Computed values

DFT-PBEsol predicts that MgWRh2 (P4/mmm, No. 123) has a lowest optical phonon at the zone centre (negative if imaginary) of 136.4 cm⁻¹.

DFT-PBEsol predicts that P_{Zn} in wurtzite zinc oxide (1 in 24) has a substitution energy of 2.02 eV.

SOGGA11 predicts that neutral V_{Cd} (site 2 of 2) in Cd4ZnTe5 (I-4m2, No. 119) (30-atom cell) (remark: doubtful: the moment doesn't fit the electron count, so bands are partly filled on this k-mesh) has a net spin moment of the cell of 0.835 μB and a largest spin moment on one atom of 0.072 μB.

DFT-HSE06 predicts that titanium dioxide (P63/mmc, No. 194) has a volume of 24.0 Å³ per atom. Experimentally, TiO2 (P42/mnm) has a volume of 10.40 Å³/atom (diffraction).

DFT-PBEsol predicts that sodium bifluoride (R-3m, No. 166) has a theoretical widest gap near the Fermi level of 6.901 eV and a theoretical gap between filled and empty levels of 6.901 eV.

DFT-HSE06 gives U3PdPt2In3 (P-6) a theoretical band gap of 0.00 eV.

DFT-r2SCAN gives Pt5In (C2/m, No. 12) a formation energy of -0.26 eV per atom.

DFT-r2SCAN predicts that CoAgAl2 (Fm-3m, No. 225) has a density of states within about 0.4 eV of the Fermi level of 0.566 states/eV per atom.

r²SCAN+SOC predicts that the YScTe (100) surface (P4/nmm, No. 129) (12.6 Å film) has a work function of 3.33 eV.

optB88-vdW gives ZrTiGe (I4/mmm) a density of states within about 0.2 eV of the Fermi level of 0.987 states/eV per atom.

DFT-r2SCAN predicts that Be_{Ga} in rock-salt gallium nitride (Fm-3m, No. 225) (1 in 27) (remark: doubtful: the result may have an error that comes from the set-up or the analysis) has a mean distance from the doped site to its 6 nearest neighbours of 2.137 Å.

DFT-HSE06 predicts that a neutral Mo vacancy (site 3 of 7) in W3Mo13 (Amm2) (32-atom cell) (remark: doubtful) has a density of states within about 0.4 eV of the Fermi level of 0.439 states/eV per atom.

rev-vdW-DF2 gives Ti_{Nb} in HfNbCS (P-6m2, No. 187) (1 in 8) a density of states within about 0.4 eV of the Fermi level of 0.344 states/eV per atom.

DFT-r2SCAN gives the Co2Pd2Ni3 (100) surface (Imm2, No. 44) (3.9 Å film) a density of states within about 0.2 eV of the Fermi level of 0.912 states/eV per atom, a spin polarisation near the Fermi level of -64.78 % and a largest spin moment on one atom of 2.232 μB.

DFT-r2SCAN gives neutral Al_{Ga} (site 1 of 2) in InGa3Al2P6 (C222, No. 21) (24-atom cell) a mean outward shift of the defect site's first shell of neighbours of 0.001 Å and a largest shift of a host atom of 0.004 Å.

r²SCAN+rVV10 gives Pb_{In} (site 1 of 2) in CdIn2S2Se2 (C2, No. 5) (1 in 10) a substitution energy of 1.64 eV.